chalcopyrite MgSnAs2 [I-42d] by DFT-HSE06 => theoretical bandgap 1.27 eV
BaAsF [Cmcm], (110) surface, 8.5 Å film by DFT-PBEsol => theoretical bandgap 0.00 eV
La6ZnBi2 [P-62m], (10-10) surface, 7.5 Å film by HISS => theoretical bandgap 0.00 eV
MgVRu2 [P4/mmm] by TM => theoretical bandgap 0.00 eV
Sc-Ru-Zn compound Sc2RuZn4 [P4/nmm, #129], (100) facet, 10.0 Å thick film by HISS => theoretical bandgap 0.00 eV
SrIrBN [P4/nmm, #129] by rMS-RPBEl => theoretical bandgap 0.00 eV
Sb2SeTe2 [C2/m, #12], isolated sheet, 1L by HSE06+D3 => theoretical bandgap 1.02 eV; vs experiment: bulk Sb2SeTe2 (alloy, R-3m): band gap = 0.38 eV (4.2 K, infrared transmission)
InPS2Se2(100) [C2, #5], 14.7 Å thick film by DFT-PBEsol => theoretical bandgap 1.58 eV
NiSnSb (nickel tin antimonide) [R-3m, #166], (0001) facet, 14.1 Å thick film by DFT-HSE06 => theoretical bandgap 0.00 eV
Ir-Cu-Al compound Ir4CuAl5 [P4/mmm, #123], (101) facet, 8.8 Å thick film by HLE17 => theoretical bandgap 0.00 eV
Y2NiGe6 (yttrium nickel germanide) [Amm2, #38] by DFT-HSE06 => theoretical bandgap 0.00 eV
Nb-Ru-Pd compound Nb5Ru6Pd [Immm, #71], (001) facet, 12.7 Å thick film by DFT-HSE06 => theoretical bandgap 0.00 eV